{"compound": "YCu2Ga3", "space_group": "No. 191", "method": "r2SCAN+rVV10", "volume [Å³ per atom]": 15.9}
{"compound": "Os3Ir", "space_group": "No. 225", "method": "DFT-r2SCAN", "volume [Å³ per atom]": 14.6}
{"compound": "Fe7Re(PO4)8", "space_group": "No. 6", "method": "r2SCAN+U", "volume [Å³ per atom]": 11.5}
{"compound": "La2CoO4", "space_group": "P42/ncm", "method": "r2SCAN+U", "volume [Å³ per atom]": 13.9, "experiment": "La2CoO4 (Cmce): volume = 13.50 Å³/atom (diffraction)"}
{"compound": "CaCu2SiSe4", "space_group": "No. 31", "method": "DFT-HSE06", "volume [Å³ per atom]": 23.8}
{"compound": "Li2PdP2O7", "space_group": "Imma", "method": "r2SCAN+rVV10", "volume [Å³ per atom]": 12.0, "experiment": "volume = 11.42 Å³/atom (diffraction)"}
{"compound": "Ba2Zn3Si", "space_group": "No. 69", "method": "DFT-r2SCAN", "volume [Å³ per atom]": 27.7}
{"compound": "KLuSe2", "space_group": "No. 166", "method": "DFT-r2SCAN", "volume [Å³ per atom]": 27.9}